DFT results

r2SCAN gives AlIn3P3Sb [Pm, #6] (+2.4% strain applied along the [100] axis) a lattice constant a of 6.088 Å, a lattice constant b of 4.164 Å, a lattice constant c of 8.391 Å, a density of 4.576 g/cm³, a mean distance to the nearest neighbour of 2.514 Å and a shortest distance from In to its first shell of neighbours of 2.563 Å.
HISS+SOC gives Zn2SeTe [P3m1, #156] a computed band gap of 1.51 eV. Experimentally, ZnSe0.5Te0.5 (alloy, F-43m) has a band gap of 2.3 eV.
r2SCAN-L predicts that VGe [P213, #198] (same cell size and shape as TaGe) has a density of states within about 0.2 eV of the Fermi level of 0.689 states/eV per atom.
r2SCAN gives CaScLi2Ga2 [P-3m1, #164] (ε_biax = +3% in the (0001) plane) a lattice constant a of 4.667 Å, a lattice constant c of 6.894 Å, a density of 3.043 g/cm³, a mean distance to the nearest neighbour of 2.858 Å, a shortest distance from Li to its first shell of neighbours of 2.697 Å and a longest distance from Li to its first shell of neighbours of 3.356 Å.
HSE03 predicts that Rh2Ni2Mg3In [Fmmm, #69] (ε_biax = +1.5% in the (100) plane) has a density of states within about 0.2 eV of the Fermi level of 0.196 states/eV per atom, an energy relative to the unstrained cell of 3.970 meV/atom and a mean in-plane stress, positive in tension of 2.984 GPa.
AM05 gives NiCuAl2 [P4/mmm, #123] (same cell size and shape as NiPtAl2) a density of states within about 0.2 eV of the Fermi level of 0.248 states/eV per atom, a mean Fermi velocity of 9.113 10⁵ m/s and a largest spin moment on one atom of 0.000 μB.
r2SCAN gives B4AsP3 [P-43m, #215] an electron effective mass of 0.31 electron masses.
PBEsol gives NbAsP [P4/nmm, #129] (same cell size and shape as HfAsP) a resistivity from phonons at 300 K (in the basal plane) of 37.01 μΩ cm, a resistivity from phonons at 300 K (along c) of 78.33 μΩ cm, an electron-phonon coupling constant λ of 0.728 and an electrons' mean free path at 300 K of 3.245 nm.
r2SCAN gives MgY2O4 [Fd-3m, #227] a static dielectric constant of 12.6.
PBEsol predicts that Rb2HfBrI5 [I4mm, #107] (remark: doubtful) has a hole mass (harmonic mean over directions) of 0.681 m_e.
rVV10 gives Mg2Nb2IBr7 [Cm, #8] a formation energy of -1.22 eV per atom.
vdW-DF3-opt1 predicts that TlYTe2 [R3m, #160] has a computed smallest direct gap of 1.484 eV.
HSE06 gives RbAlSi [P63/mmc, #194] a computed smallest direct gap of 1.074 eV.
PBEsol+D3(BJ) gives CGe2Si5 [I-42m] (remark: doubtful: it includes the strain energy of another functional's geometry) a formation energy of 0.09 eV per atom.
PBEsol predicts that InGaZnO4 [R3m, #160] (at 10 GPa) has a volume of 11.1 Å³ per atom.
HSE06+D3(BJ) predicts that TiTeSe2S2 [P-1] has a volume of 22.0 Å³ per atom.
r2SCAN gives MgNb2Si2 [P4/mbm, #127] a formation energy of -0.47 eV per atom.
PET-OMat-S (machine-learned potential) gives Sc3CoIn2 [P4/mmm, #123] (ε_biax = -1.2% in the (110) plane) a lowest optical phonon at the zone centre (negative if imaginary) of 73.17 cm⁻¹.
PET-MAD-S 1.6 (machine-learned potential) gives FrCs2K3Br6 [C2/m, #12] a shear modulus (Hill average) of 6.79 GPa, a Young's modulus (Hill average) of 17.12 GPa, a highest zone-centre vibration of the computed cell of 116.6 cm⁻¹, an energy of mixing from FrKBr2 and CsKBr2 in the R-3m structure of -3.602 meV/atom, a Poisson's ratio (Hill average) of 0.260 and a longitudinal speed of sound in a polycrystal of 2.443 km/s.
HSE06+BSE gives GeO2 [Ima2, #46] (+2% strain applied along the [100] axis) a binding energy of the lowest direct exciton of 1.371 eV, an energy of the lowest bright exciton of 4.540 eV and a refractive index at 589 nm with excitons of 1.633. In experiments on unstrained GeO2 (amorphous), the refractive index is 1.6.
MACE-MPA-0 (machine-learned potential) gives Ba3BeN2Se [P4/mmm, #123] (remark: without LO-TO splitting) a highest zone-center phonon of 1166 cm⁻¹.
r2SCAN+D3(BJ) predicts that SiSbSe3 [R-3, #148] (remark: doubtful) has a mean electronic relative permittivity of 11.08 and a long-wavelength refractive index (mean over directions) of 3.329.
HSE06 gives Ti3TaGa2C2 [P3m1, #156] a computed band gap of 0.00 eV.
PET-OMAD-S (machine-learned potential) predicts that MgCuIn [F-43m, #216] has a volume of 19.8 Å³ per atom.
PBEsol gives Rh3Zn2In [P4/mmm, #123] a density of states within about 0.2 eV of the Fermi level of 0.407 states/eV per atom, a shear modulus (Hill average) of 83.69 GPa, a Young's modulus (Hill average) of 219.2 GPa, an elastic constant C11 of 263.2 GPa, an elastic constant C12 of 152.8 GPa and an elastic constant C13 of 154.6 GPa.
PET-OMAD-S (machine-learned potential) predicts that B2Al4P3As3 [P3m1] has a formation energy of -0.12 eV per atom.
LDA gives InGa3N4 [P-4m2, #115] (+2.25% strain applied along the [100] axis) a computed band gap of 0.93 eV. Experiment gives In0.25Ga0.75N (alloy, wurtzite, P63mc) a band gap of 2.71 eV (film, spectroscopic ellipsometry).
rVV10 gives BiTeF [P3m1, #156] (remark: without LO-TO splitting) a highest zone-center phonon of 165 cm⁻¹.
r2SCAN+D4 predicts that Cs3KLi2P2 [Pm, #6] (strained +3.38% in shear between [001] and [010]) (remark: without LO-TO splitting) has a highest zone-center phonon of 521 cm⁻¹.
AM05 predicts that Ag2Ga2STe3 [C2] (at 3 GPa) has a computed smallest direct gap of 0.585 eV.
PBEsol predicts that GeSiS2Se2 [C2, #5] has a transverse speed of sound in a polycrystal of 2.013 km/s and an elastic Debye temperature of 228.7 K.
WC gives β-MoGe2 [I4/mmm] (-1.6% uniaxial strain along [001]) a density of states within about 0.2 eV of the Fermi level of 0.193 states/eV per atom and a mean Fermi velocity of 3.938 10⁵ m/s.